First-principles data

RuIr3Pt2Ni2Si8 (Cm) by PET-OMat-S (machine-learned potential) => volume per atom 13.5 Å³ per atom
Ta5Mn4Fe (P4/mmm) by PBEsol => volume per atom 13.8 Å³ per atom
Ga2NP (Pmc21) by HSE06 => volume per atom 15.4 Å³ per atom
Ta2CSe2 (C2/m) by r2SCAN+D3(BJ) => volume per atom 17.3 Å³ per atom
TiV2Mn (Immm) by r2SCAN => volume per atom 13.2 Å³ per atom
Co2Cu2Ag3Al (P4mm) by r2SCAN => volume per atom 13.8 Å³ per atom
CoGeO3 (C2/c) by HSE06 => volume per atom 11.1 Å³ per atom [experimental value: volume = 11.11 Å³/atom (diffraction)]
SrNiGe3 (I4mm) by PBEsol => volume per atom 18.6 Å³ per atom
Bi2Sb2Ga2Te9 (C2/m) by rVV10 => volume per atom 33.2 Å³ per atom
Sb3AsSe8 (Cm) by r2SCAN+D3(BJ) => volume per atom 26.7 Å³ per atom
V2AlGa2 (P1) by r2SCAN => volume per atom 14.3 Å³ per atom
Ru3NiCu3 (Fmm2) by PBEsol => volume per atom 12.2 Å³ per atom
LiMgCl2Br (P21/m) by PBEsol => volume per atom 22.0 Å³ per atom
Fe9AlGa2 (P-3m1) by HSE06 => volume per atom 13.0 Å³ per atom
CdSn5TeS5 (Cm) by r2SCAN => volume per atom 26.5 Å³ per atom
Sc2V3O8 (C2/m) by PBEsol => volume per atom 10.6 Å³ per atom
KMnTe2 (I-4m2) by PBEsol => volume per atom 31.4 Å³ per atom
InGeTe2 (R-3m) by PBEsol => volume per atom 27.2 Å³ per atom
LaPtGa2 (Cmcm) by r2SCAN => volume per atom 21.3 Å³ per atom
Cu4TeSeS2 (P1) by r2SCAN => volume per atom 19.5 Å³ per atom
SrPt2InSb (P21/m) by PBEsol => volume per atom 22.7 Å³ per atom
Rb4Al5In (Imm2) by PET-OMat-S (machine-learned potential) => volume per atom 34.0 Å³ per atom
SrSiO3 (R-3m) by rigid-ion Morse (force field) => volume per atom 11.4 Å³ per atom [experimental value: SrSiO3 (C2/c): volume = 14.87 Å³/atom (293 K, diffraction)]
Cu2GaAlS4 (Fmm2) by PBEsol => volume per atom 18.2 Å³ per atom